Al3InN4 (#160), biaxially strained by +3.6% in the (0001) plane, cell otherwise fixed / DD-r²SCANH / calculated band gap 2.92 eV
PtHfGe (#189) / HSE06 / calculated band gap 0.00 eV
ZnMgO2 (#59), biaxially strained by +1.5% in the (100) plane, cell otherwise fixed / LDA / E_strained − E_unstrained 5.913 meV per atom / ⟨σ_∥⟩ (tension positive) 6.584 GPa
BaLi4Sb2 (#166) / mBJ / harmonic mean of the directional hole effective masses 0.406 m₀
ZrSc2Al (#123), in the MgSc2Zr lattice / r2SCAN / ρ_ph(300 K) in the ab plane 56.52 μΩ-cm / e-ph resistivity at 300 K (I ∥ c) 112.2 μΩ-cm / λ_e-ph 0.537 / electron mean free path at 300 K 2.638 nm
BaSr3Cl4Br4 (I4mm) / r2SCAN / ΔH_f -2.71 eV atom⁻¹
Ta2CoAl3 (R-3m), +1% uniaxial strain along [11-20] / SevenNet-l3i5 (machine-learned potential) / volume 14.8 Å³/atom
Tl2CaGeS4 (I-42m) / PBEsol / harmonic mean of the directional hole effective masses 0.505 m₀
Cu2ZnSiSSe3 (Cm) / r²SCAN+D3(BJ) / ΔH_f -0.53 eV atom⁻¹
Sr2Ca2Mg2AsP3 (Cm) / HSE06 / d_min(Sr–first shell) 3.111 angstrom / largest Sr–ligand distance in the first coordination shell 3.241 angstrom
Ti3AlC (Pm-3m) / PET-MAD-S 1.6 (machine-learned potential) / volume 14.5 Å³/atom
Ag4Sr (#139) / HSE06 / calculated band gap 0.00 eV
IrBaAsO6 (#149) / SOGGA / volume 14.3 Å³/atom
W4S5Se3 (#156), at 1 GPa / CHGNet 0.3.0+D3(BJ) (machine-learned potential) / lowest optical-branch frequency at the BZ center (negative for an imaginary mode) 12.34 cm^-1
Al2Ga3Sc (#164), in the YGa3Al2 lattice / HSE06 / average DOS within approximately ±0.2 eV of the Fermi level 0.210 states/eV per atom
Li2Ca3Sr (#99), in the SrCa3Zn2 lattice / PBEsol+SOC / calculated band gap 0.00 eV
ZnN2F2 (#12) / HSE06+D3(BJ) (remark: without LO-TO splitting) / highest Γ-point phonon frequency 2482 cm^-1
Ge3HfO8 (#65) / r²SCAN-L / volume 10.2 Å³/atom
PbBaS2 (#6) / HSE06 / calculated smallest valence-to-conduction band gap at the same k-point 1.817 eV
MnCu4In (F-43m), +1% uniaxial strain along [110] / LDA / average DOS within approximately ±0.2 eV of the Fermi level 0.314 states/eV per atom / spin polarisation in the vicinity of the Fermi level 37.69 % / maximum local spin moment 3.705 μ_B; vs measured: unstrained MnCu4In (P63mc): ordered moment 4.5 μB (for Mn, at 22 K, by neutron diffraction)
RhCsSe2 (#166) / r2SCAN / harmonic mean of the directional hole effective masses 0.962 m₀
Y6Sb3AsSe2 (#5) / revTPSS (remark: doubtful: it includes the strain energy of another functional's geometry) / ΔH_f -1.57 eV atom⁻¹
güggenite (Cu2MgO3) / r2SCAN (remark: doubtful: two programs disagree under PBEsol) / mean nearest-neighbor separation 1.928 angstrom
Nb2Mn3Si (R-3m) / PBEsol / magnetic moment per atom 0.45 μB per atom
Ge5S2Te3 (#8) / LDA / elastic Debye temperature θ_D 263.7 K
AlGaB2P4 (#38) / AM05 / calculated band gap 0.66 eV
AgCuF6 (P312) / r2SCAN (remark: without LO-TO splitting) / highest Γ-point phonon frequency 489 cm^-1
Mg4ZnS5 (I4/m) / r2SCAN (remark: doubtful) / harmonic mean of the directional hole effective masses 0.743 m₀
Mg4Co2Fe (#139) / PBEsol / volume 15.9 Å³/atom
SnZn2Ru4Ge (#123), in the Ru4Zn2GaGe lattice / r2SCAN / resistivity ρ at 300 K 12.7 μΩ-cm
Sb2O3 (#14), under biaxial strain of -3.6% in the (010) plane / rVV10 / a 5.472 angstrom / unit-cell parameter b 9.071 angstrom / unit cell dimension c 7.313 angstrom / theoretical density 5.856 g cm⁻³ / mean nearest-neighbor separation 2.047 angstrom / d_min(O–first shell) 2.034 angstrom; vs measured: unstrained Sb2O3 (phase not stated): density 5.5 g/cm³ (specific gravity, commercial pigment or extender grade)
CdMg3F8 (#71) / r2SCAN / ΔH_f -3.46 eV atom⁻¹